Experiment gives BaV2O5(SeO3) (Pnma) a band gap of 2.13 eV (powder, UV-vis diffuse reflectance). According to an optimally tuned hybrid with spin-orbit coupling, BaV$_2$O$_5$(SeO$_3$) (space group Pnma) (structure from r2SCAN relaxation) has a calculated minimum vertical gap between the valence and conduction bands of 4.14 eV.
At the G₀W₀@PBE level, corundum-type Mg$_4$Ta$_2$O$_9$ (structure from r2SCAN relaxation) shows a calculated minimum vertical gap between the valence and conduction bands of 6.67 eV.
According to DD-RSH-CAM with spin-orbit coupling, NaBa$_2$Cu$_3$S$_5$ (space group C2/m) (structure from r2SCAN relaxation) has a calculated minimum vertical gap between the valence and conduction bands of 2.84 eV.
At the HSEsol level, Ru$_2$TiGe (space group Fm-3m) shows a calculated minimum vertical gap between the valence and conduction bands of 0.93 eV.
At the G₀W₀@r2SCAN, plus r2SCAN's shift by spin-orbit coupling level, YCd$_4$O(BO$_3$)$_3$ (space group Cm) (structure from r2SCAN relaxation) shows a calculated minimum vertical gap between the valence and conduction bands of 4.50 eV.
At the revTPSS level, sodium metasilicate (space group Cmc2$_1$) shows a calculated minimum vertical gap between the valence and conduction bands of 4.42 eV.
Experimentally, In0.5Al0.5P (alloy, F-43m) has a smallest direct gap of 2.61 eV (film, 6e+17 carriers per cm³, p-type cladding layer in laser structure, photoreflectance). At the HSE06 level, ordered In$_{0.5}$Al$_{0.5}$P (space group I-42d) shows a calculated minimum vertical gap between the valence and conduction bands of 2.35 eV.
At the G₀W₀@r2SCAN level, beta-SrCN2 (space group R-3m) (on the r2SCAN structure) shows a calculated minimum vertical gap between the valence and conduction bands of 6.48 eV.